DFT results

Within DFT-PBEsol, ordered Mg0.6Cd0.2Hg0.2Se0.2Te0.8 (space group P1) is found to have an average volume per atom of 32.2 Å³ per atom.
Within DFT-r2SCAN, the Sc5PtAu4(101) surface (space group P4/mmm) (6.6 Å thick) is found to have a N(E) within ~0.2 eV of EF of 0.714 states/eV per atom.
A neutral Te-on-Pb antisite (site 2 of 4) in Pb4Cd3S5Te2 (space group P1) (28-atom cell) was studied in DFT-r2SCAN, where its calculated largest gap near EF equals 0.863 eV and its calculated highest occupied to lowest unoccupied eigenvalue gap equals 0.863 eV.
Within HSE12, the (100) surface of KLiZnTe2 (space group C2/m) (6.0 Å film) is found to have an ionisation energy of 4.37 eV.
TaV3Ir2Co4 (space group Amm2) was studied in PET-OMat-S (machine-learned potential), where its incompressibility equals 232 GPa.
In2AlN3 (space group P63mc) was studied in DD-RSH-CAM, where its calculated largest gap near EF equals 1.746 eV and its calculated highest occupied to lowest unoccupied eigenvalue gap equals 1.746 eV.
A (010) thin film of BeZnS2 (thickness ≈ 12 Å, indexed as {10-10} in the underlying hexagonal cell, Se substituted for the outermost S) was studied in WC, where its ionisation energy equals 5.62 eV.
A neutral Nb_Pd center in NbPt5Pd2 (space group I4/mmm) (32 atoms per supercell, pure elements as reference) was studied in PET-OMat-S (machine-learned potential), where its formation energy equals -1.96 eV.
A neutral V_Te center (site 3 of 7) in Cd6HgTe7 (space group R3m) (42-atom supercell) was studied in DFT-r2SCAN, where its calculated largest gap near EF equals 0.715 eV and its calculated highest occupied to lowest unoccupied eigenvalue gap equals 0.715 eV.
the V3Rh2Pt(110) surface (space group P4/mmm) (7.6 Å thick) was studied in DFT-PBEsol, where its calculated band gap equals 0.00 eV.
Within MACE-MPA-0 (machine-learned potential), ordered BaSe0.2S0.6Te0.2 (space group Imm2) is found to have a GH of 23.16 GPa, a VRH Young's modulus of 58.22 GPa, a highest zone-center phonon frequency of the computed cell of 212.3 cm-1, a mixing enthalpy with respect to Immm Ba5Se4Te and Immm Ba5S4Te of 5.729 meV per atom, a Poisson's ratio (Voigt–Reuss–Hill average) of 0.257 and a longitudinal sound velocity vl (polycrystalline) of 3.965 km s⁻¹.
Within r²SCAN+D4, Te substituting for Sb (site 4 of 4) in In3AlSb4 (space group R3m) (1 in 16) (remark: doubtful) is found to have an energy of substitution of 0.20 eV.
The (11-20) surface of SrAgBi (space group P63mc) (7.3 Å film) was studied in HISS, where its calculated minimum vertical band gap equals 0.470 eV.
Within DFT-r2SCAN, a 2D sheet of Al2Se5 (space group C2/m) (4 ML) is found to have an electron effective mass of 0.26 m₀.
Ti substituting for Ta in AlB2-type TaB2 (space group P6/mmm) (1 in 8) was studied in DFT-PBEsol, where its energy of substitution equals -1.54 eV.
Within vdW-DF3-opt2, the BaIn2Te4(101) surface (space group P4/nbm) (8.1 Å thick) is found to have an E_vac − E_CBM of 4.21 eV.
NiSeO3 (space group Pnma) was studied in DFT (LDA) (remark: not the ground state), where its magnetic moment per atom equals 0.40 μB/atom.
Within DFT-r2SCAN, Mn2AlB2 MAB phase (space group Cmmm) is found to have a lattice parameter along the a axis of 2.868 Å, a unit cell dimension b of 11.05 Å and a c of 2.813 Å. Measurements on it find a = 2.92, b = 11.08, c = 2.89 Å (diffraction, on the paper's own axes).
ordered CuTe0.375Se0.125S0.5 (space group P1) was studied in DFT-PBEsol, where its theoretical density equals 5.973 g/cm³, its mean distance to the closest neighbouring atom equals 2.294 Å, its lattice parameter along the a axis equals 5.304 Å, its unit cell dimension b equals 7.722 Å, its c equals 8.768 Å and its mean interatomic distance between tellurium and its 4 nearest neighbouring atoms equals 2.549 Å.
Within r²SCAN50, a neutral Vac_O center (site 3 of 4) in Al2V2O7 (space group C2/c) (44-atom supercell) is found to have a calculated largest gap near EF of 3.871 eV, a calculated highest occupied to lowest unoccupied eigenvalue gap of 3.871 eV, a total spin moment ms of the cell of 10 Bohr magnetons and a largest atomic spin magnetic moment of 1.545 Bohr magnetons.
the Zr4CN3(110) surface (space group P4/mmm) (9.2 Å thick) was studied in MVS, where its electron work function equals 2.18 eV.
the NbW2(10-10) surface (space group P-3m1) (3.9 Å thick) was studied in PET-MAD-S 1.6 (machine-learned potential), where its surface formation energy equals 3.40 J/m2.
Within DFT (LDA), Cu5In (space group P-62m) is found to have a N(E) within ~0.2 eV of EF of 0.295 states/eV per atom.
Within DFT-r2SCAN, the Y6Al2C(111) surface (space group Fm-3m) (16.6 Å thick) is found to have a surface formation energy of 1.07 J/m2.